Calculated properties

Ga7Ni3 in Im-3m by r2SCAN+rVV10 → net moment 0.00 μB per atom
USiAs in P21/m by DFT (r2SCAN) → net moment 0.00 μB per atom
rhombohedral double perovskite lanthanum nickel manganese oxide by r2SCAN+U → net moment 0.50 μB per atom [measured: La2NiMnO6 (P21/c): saturation moment per atom 0.42 μB (polycrystal, magnetization at 5 K)]
HgPd3H in Pm-3m by r2SCAN+rVV10 → net moment 0.00 μB per atom
SnNbSb in Fmmm by r2SCAN+rVV10 → net moment 0.00 μB per atom
InGeSbO6 in P312 by r2SCAN+rVV10 → net moment 0.00 μB per atom
NbInMg2O6 in R3 by r2SCAN+rVV10 → net moment 0.00 μB per atom
LiYSn in F-43m by DFT-PBE → net moment 0.00 μB per atom